Resistivity at 300 K: calculated and measured

LaNi2AsN (Cmcm). Calculations give 38.25 μΩ cm with phonons alone in r²SCAN, at 300 K and 38 μΩ cm with r2SCAN meta-GGA. Measurements give 350 μΩ cm (polycrystal, 295 K, DC resistivity).

TaGe2 (P6222). Calculations give 44.4 μΩ cm with r2SCAN meta-GGA, 41.83 μΩ cm with DFT (PBEsol) and 40 μΩ cm with PBEsol with spin–orbit coupling. Experiment gives 35 μΩ cm (CrSi2 type, 298 K) and 70.5 μΩ cm (298 K).

CrRh2Se4 (C2/m). Calculations give 160 μΩ cm with DFT (PBEsol). In the lab it is 1000 μΩ cm (Cr3S4 type, 298 K).

NaCl-type ThP. Calculations give 12 μΩ cm with PBEsol with spin–orbit coupling, 11.82 μΩ cm with DFT (PBEsol) and 14 μΩ cm with r2SCAN meta-GGA. In the lab it is 34 μΩ cm (rocksalt, 293 K, specimen not of high purity or density).

AuIn2 (Fm-3m). Calculations give 7.806 μΩ cm with r2SCAN meta-GGA, 8.6 μΩ cm with PBEsol with spin–orbit coupling and 7.661 μΩ cm with DFT (PBEsol). Measurements give 8 μΩ cm (295 K, quoted from Jan et al.).

CrRh2Te4 (C2/m). Calculations give 85 μΩ cm with DFT (PBEsol). In the lab it is 1000 μΩ cm (Cr3S4 type, 298 K).

B2 CoAl (Pm-3m). Calculations give 3.474 μΩ cm with r2SCAN meta-GGA and 3.783 μΩ cm with DFT (PBEsol). Measurements give 16.6 μΩ cm and 14 μΩ cm (295 K).

IrTe2 (C2/m). Calculations give 31 μΩ cm with PBEsol with spin–orbit coupling and 30 μΩ cm with r2SCAN meta-GGA. In the lab it is 120 μΩ cm (polycrystal, 300 K, PPMS resistivity).